First-principles data

With PET-OMAD-S (machine-learned potential), we obtain for the titanium ruthenium phosphide TiRu$_{6}$P$_{4}$ (space group P$\bar{6}$m2) (remark: without LO-TO splitting) a maximum zone-center phonon frequency (no LO-TO splitting) of 487 cm^-1. Calculations on ordered Al$_{0.25}$In$_{0.75}$S (space group Pm$\bar{3}$m) with DFT-PBEsol (remark: without LO-TO splitting) yield a maximum zone-center phonon frequency (no LO-TO splitting) of 243 cm^-1. Calculations on Heusler alloy TiRu$_{2}$Ge with DFT (LDA) (remark: without LO-TO splitting) yield a maximum zone-center phonon frequency (no LO-TO splitting) of 251 cm^-1. With DFT-PBEsol, we obtain for BaCaTe2 (space group R3m) (remark: without LO-TO splitting) a maximum zone-center phonon frequency (no LO-TO splitting) of 195 cm^-1. Calculations on Ag1 Ca2 I1 O6 (space group R3) with MACE-MPA-0+D3(BJ) (machine-learned potential) (remark: without LO-TO splitting) yield a maximum zone-center phonon frequency (no LO-TO splitting) of 641 cm^-1. With r2SCAN+D3(BJ), we obtain for germanium tetrafluoride (GeF$_{4}$) (space group I$\bar{4}$3m) (4 GPa) (remark: without LO-TO splitting) a maximum zone-center phonon frequency (no LO-TO splitting) of 764 cm^-1. Calculations on the cesium magnesium silver sulfide CsMgAgS$_{2}$ (space group Cmme) ((010)-plane biaxial strain: +3%, cell clamped out of plane) with DFT-r2SCAN (remark: without LO-TO splitting) yield a maximum zone-center phonon frequency (no LO-TO splitting) of 370 cm^-1. With DFT-r2SCAN, we obtain for Pt2AuZn3 (space group P4/mmm) (at 4.5 GPa) (remark: without LO-TO splitting) a maximum zone-center phonon frequency (no LO-TO splitting) of 218 cm^-1. Calculations on Pt3Al (space group Pm-3m) (-1.2% biaxial strain in the (001) plane) with DFT-r2SCAN (remark: without LO-TO splitting) yield a maximum zone-center phonon frequency (no LO-TO splitting) of 224 cm^-1. With DFT-PBEsol, we obtain for In1 S1 Te1 (space group Cmcm) (remark: without LO-TO splitting) a maximum zone-center phonon frequency (no LO-TO splitting) of 239 cm^-1. With DFT-PBEsol, we obtain for rock-salt SrO (space group Fm-3m) (remark: without LO-TO splitting) a maximum zone-center phonon frequency (no LO-TO splitting) of 206 cm^-1. In the lab, it shows a highest zone-centre phonon of 224 cm⁻¹. Calculations on Hf1 S1 Se1 (space group P2$_{1}$/m) with rVV10 (remark: without LO-TO splitting) yield a maximum zone-center phonon frequency (no LO-TO splitting) of 298 cm^-1. With r2SCAN+rVV10, we obtain for ScSnSbTe4 (space group R3m) (+1% uniaxial strain along [0001]) (remark: without LO-TO splitting) a maximum zone-center phonon frequency (no LO-TO splitting) of 233 cm^-1. Calculations on ordered Ba$_{0.25}$Sr$_{0.75}$O (space group Pm$\bar{3}$m) ((001)-plane biaxial strain: -1%) with optB88-vdW (remark: without LO-TO splitting) yield a maximum zone-center phonon frequency (no LO-TO splitting) of 323 cm^-1. With PET-OMat-S (machine-learned potential), we obtain for In4GaAsSb4 (space group Imm2) (at 4.5 GPa) (remark: without LO-TO splitting) a maximum zone-center phonon frequency (no LO-TO splitting) of 217 cm^-1. With DFT-PBEsol, we obtain for As1 B2 P1 (space group P$\bar{4}$m2) (12 GPa) (remark: without LO-TO splitting) a maximum zone-center phonon frequency (no LO-TO splitting) of 812 cm^-1. Calculations on fluorite-type lutetium dihydride with DFT-HSE06 (remark: without LO-TO splitting) yield a maximum zone-center phonon frequency (no LO-TO splitting) of 1216 cm^-1. Experiment gives LuH2 (Fm-3m) a highest zone-centre phonon of 1200 cm⁻¹ (powder, Raman spectroscopy). Calculations on the zirconium nickel silicide ZrNi$_{2}$Si$_{2}$ (space group I4/mmm) ((110)-plane biaxial strain: -0.75%) with GAM (remark: without LO-TO splitting) yield a maximum zone-center phonon frequency (no LO-TO splitting) of 582 cm^-1. Calculations on ordered Mg$_{0.4}$Hg$_{0.2}$Zn$_{0.4}$Te (space group R3m) (strained +2.25% in shear between [0001] and [11$\bar{2}$0]) with DFT-HSE06 (remark: without LO-TO splitting) yield a maximum zone-center phonon frequency (no LO-TO splitting) of 283 cm^-1. Calculations on the francium zinc arsenide Fr$_{4}$ZnAs$_{2}$ (space group R$\bar{3}$m) with DFT-HSE06 (remark: without LO-TO splitting) yield a maximum zone-center phonon frequency (no LO-TO splitting) of 312 cm^-1. Calculations on ordered Mg$_{0.75}$Hg$_{0.25}$Te (space group P$\bar{4}$3m) (+3% [001] uniaxial strain, lateral dimensions fixed) with PET-OMat-S (machine-learned potential) (remark: without LO-TO splitting) yield a maximum zone-center phonon frequency (no LO-TO splitting) of 248 cm^-1. With DFT-PBEsol, we obtain for ordered AgGaS$_{1.5}$Te$_{0.5}$ (space group C2) ((001)-plane biaxial strain: +3%) (remark: without LO-TO splitting) a maximum zone-center phonon frequency (no LO-TO splitting) of 315 cm^-1. Calculations on Sr2ZnO3 (space group Pnma) with MACE-MPA-0 (machine-learned potential) (remark: without LO-TO splitting) yield a maximum zone-center phonon frequency (no LO-TO splitting) of 474 cm^-1. Calculations on the Ni-Li compound Ni$_{5}$Li (space group P4/mmm) with DFT-HSE06 (remark: without LO-TO splitting) yield a maximum zone-center phonon frequency (no LO-TO splitting) of 389 cm^-1. Calculations on the silver indium tin selenide AgInSnSe$_{4}$ (space group I$\bar{4}$) with DFT-r2SCAN (remark: without LO-TO splitting) yield a maximum zone-center phonon frequency (no LO-TO splitting) of 234 cm^-1. With DFT-r2SCAN, we obtain for TiAl2 (space group Cmmm) (remark: without LO-TO splitting) a maximum zone-center phonon frequency (no LO-TO splitting) of 362 cm^-1. With DFT (LDA), we obtain for FeSi (space group Pm-3m) (+3% biaxial strain in the (001) plane) (remark: without LO-TO splitting) a maximum zone-center phonon frequency (no LO-TO splitting) of 297 cm^-1. Measurements on unstrained FeSi (cubic B20, P213) find a highest zone-centre phonon of 436 cm⁻¹ (Raman scattering). Calculations on ordered Ga$_{0.6}$In$_{0.4}$As$_{0.8}$Sb$_{0.2}$ (space group Cm) with DFT-PBEsol (remark: without LO-TO splitting) yield a maximum zone-center phonon frequency (no LO-TO splitting) of 251 cm^-1. Calculations on SrCaO4 (space group C2) (+3% biaxial strain in the (001) plane, other dimensions held) with PET-OMat-S (machine-learned potential) (remark: without LO-TO splitting) yield a maximum zone-center phonon frequency (no LO-TO splitting) of 812 cm^-1. Calculations on ZrOSe (space group P4/nmm) with DFT-r2SCAN (remark: without LO-TO splitting) yield a maximum zone-center phonon frequency (no LO-TO splitting) of 533 cm^-1. Calculations on As1 S2 (space group C2/m) with DFT (LDA) (remark: without LO-TO splitting) yield a maximum zone-center phonon frequency (no LO-TO splitting) of 456 cm^-1. Calculations on Pb2SSe (space group I41/amd) (at 2 GPa) with WC (remark: without LO-TO splitting) yield a maximum zone-center phonon frequency (no LO-TO splitting) of 202 cm^-1.